Calculated properties

CH₂ClF (chlorofluoromethane) [No. 4], 4 GPa by HSE06+D3 -> a-axis length 4.768 angstrom, lattice constant b 3.779 angstrom, unit-cell parameter c 6.253 angstrom, density ρ 2.129 g/cm^3, average distance from each atom to its closest neighbor 1.273 angstrom, minimum distance from C to its nearest neighbors 1.081 angstrom [measured: CH2ClF (P21): a = 6.768, b = 4.148, c = 5.021 Å (30 K, neutron powder diffraction, on the paper's own axes)]
B2 MnPd by PET-OMat-S (machine-learned potential) (remark: not the ground state) -> atomic volume 15 A^3/atom [measured: volume 15.63 Å³/atom (diffraction)]
Ga₂SSe₂ [No. 8] by HLE17 (remark: doubtful) -> direction-averaged hole mass m_h (harmonic mean) 1.115 m_e
AgCdCl₆NaPb [No. 146] by DFT-PBEsol -> bulk modulus 34 GPa
L21 AlCo₂Ti by BLYP -> magnetic moment 0.3 μ_B/atom [measured: saturation moment per atom 0.175 μB (L2_1)]
Al₃AsBP₃ [No. 25], +0.75% (001) biaxial strain by optB86b-vdW -> atomic volume 19 A^3/atom
NbW₄ [No. 87] by optB88-vdW -> density of states N(E) averaged over approximately E_F ± 0.2 eV 0.408 states/eV per atom
HfRhPdCu [Pmmm] by SCAN+rVV10 -> density of states N(E) averaged over approximately E_F ± 0.2 eV 0.180 states/eV per atom, avg. Fermi velocity v_F 3.961 10⁵ m/s